First-principles data

Within PET-MAD-S 1.6 (machine-learned potential), Ca1 Ga1 Lu1 Si1 (space group Amm2) is found to have an isotropic shear modulus μ (Hill approximation) of 44.37 GPa, a Hill Young's modulus E$_H$ of 107.4 GPa, a Poisson's ratio from the Hill-averaged bulk and shear moduli of 0.210, a longitudinal wave speed c$_L$ in a polycrystal of 4.587 km/s, a transverse sound velocity v$_t$ of the polycrystalline aggregate of 2.779 km/s and a Debye temperature from elastic constants of 323.4 K.

Li2InBiTe4 (space group P2/m) was studied in r²SCAN+D3(BJ)+SOC, where its formation enthalpy equals -0.61 eV atom⁻¹.

Within SOGGA11, B3 N2 P1 (space group Imm2) ((100) in-plane biaxial strain of +1.2%) (remark: without LO-TO splitting) is found to have an ω$_{max}$(Γ) of 961 cm⁻¹.

Within vdW-DF2, As1 B1 Si2 (space group I$\bar{4}$2d) is found to have an orientationally averaged effective hole mass (harmonic average) of 0.254 m_e.

Within MS0, RbNaCdSnS4 (space group I-4) is found to have a formation enthalpy of -0.92 eV atom⁻¹.

Within PET-MAD-S 1.6 (machine-learned potential), Ag3 Rb1 Se2 (space group P$\bar{3}$m1) is found to have a mean atomic volume of 30.9 Å³/atom. In the lab, Ag3 Rb1 Se2 (C2/m) shows a volume of 24.75 Å³/atom (diffraction).

Al2 Y3 Zn1 (space group P4/mmm) was studied in HSE06, where its computed electronic band gap equals 0.00 eV.

Al5 As2 P3 (space group Imm2) was studied in PBEsol, where its bulk modulus B equals 81 GPa.

Cu1 Sc1 Te2 (space group R3m) was studied in MVS, where its orientationally averaged effective hole mass (harmonic average) equals 0.625 m_e.

Within PBEsol, Ag2 Au5 Cd1 (space group Immm) is found to have a mean atomic volume of 17.1 Å³/atom.

Al1 Ca1 Ga2 Zn1 (space group I$\bar{4}$m2) ((001) in-plane biaxial strain of -1.5%) was studied in LDA, where its DOS within ~0.2 eV of E$_F$ equals 0.204 states/eV per atom.

Within optB88-vdW, C1 Ga2 (space group P6$_3$/mmc) is found to have a DOS within ~0.2 eV of E$_F$ of 0.106 states/eV per atom.

tetragonal rutile tin(IV) oxide (+1.5% (100) biaxial strain, out-of-plane dimension fixed) was studied in PBEsol, where its lowest ω$_{opt}$(Γ) (< 0 if imaginary) equals 122.0 cm⁻¹.

Bi1 Cu2 La1 O2 S2 (space group P4mm) was studied in MS-B86bl, where its m$_e$* equals 0.27 m_e.

Within PBEsol, Br6 Cd1 Li2 Sn1 (space group R3) (+1.5% (10$\bar{1}$0) biaxial strain, out-of-plane dimension fixed) (remark: without LO-TO splitting) is found to have an ω$_{max}$(Γ) of 226 cm⁻¹.

Within PET-MAD-S 1.6 (machine-learned potential), Ag1 Cd1 Sc1 Y1 (space group P4mm) is found to have an isotropic shear modulus μ (Hill approximation) of 30.98 GPa, a Hill Young's modulus E$_H$ of 80.53 GPa, a c$_{11}$ of 90.38 GPa, a c$_{12}$ of 53.62 GPa, a c$_{13}$ of 53.98 GPa and a c$_{33}$ of 100.4 GPa.